DFT results

GGA-PBEsol gives Eu$_{2}$InAl$_{3}$ (space group R$\bar{3}$m, No. 166) a cell volume per atom of 22 Å3/atom. Experimentally, unstrained VO2 (C2/m) has a volume of 11.42 Å³/atom (diffraction). GGA-PBE predicts that vanadium(IV) oxide(B) (space group C2/m, No. 12) ((100) biaxial strain, ε = +1%) has a cell volume per atom of 12 Å3/atom. Experimentally, unstrained TaV2 (Fd-3m) has a volume of 15.29 Å³/atom (diffraction). PET-OMat-S (machine-learned potential) predicts that C15 TaV2 (space group Fd-3m) (-1.6% uniaxial strain along [111]) has a cell volume per atom of 15 Å3/atom. PBE+D3(BJ) gives AlB$_{2}$Sb$_{3}$ (space group P$\bar{6}$m2, No. 187) a cell volume per atom of 22 Å3/atom. r²SCAN gives Zr$_{2}$As$_{3}$PS$_{12}$ (space group Pm, No. 6) a cell volume per atom of 27 Å3/atom. In the lab, HfW2 (Fd-3m) shows a volume of 18.16 Å³/atom (diffraction). r²SCAN gives C15 HfW$_{2}$ a cell volume per atom of 18 Å3/atom. Experimentally, unstrained BeO (P42/mnm) has a volume of 6.97 Å³/atom (diffraction). Tersoff (force field) predicts that β-beryllium monoxide ((001) biaxial strain, ε = -1%) has a cell volume per atom of 8 Å3/atom. GGA-PBEsol gives Na4MgAu (space group I422) (-1.5% biaxial strain in the (110) plane) a cell volume per atom of 27 Å3/atom. PBE+D3(BJ) predicts that zinc tin nitride (space group P$\bar{6}$m2, No. 187) has a cell volume per atom of 15 Å3/atom. PET-MAD-S 1.6 (machine-learned potential) gives TaVS5 (space group I4mm) a cell volume per atom of 32 Å3/atom. When CsGeI3 (R3m) is measured, the volume is 42.79 Å³/atom (293 K, diffraction). GGA-PBEsol predicts that CsGeI3 (space group R3m) has a cell volume per atom of 40 Å3/atom. r²SCAN gives V6CoNi (space group Pm-3) (+3% uniaxial strain along [001]) a cell volume per atom of 13 Å3/atom.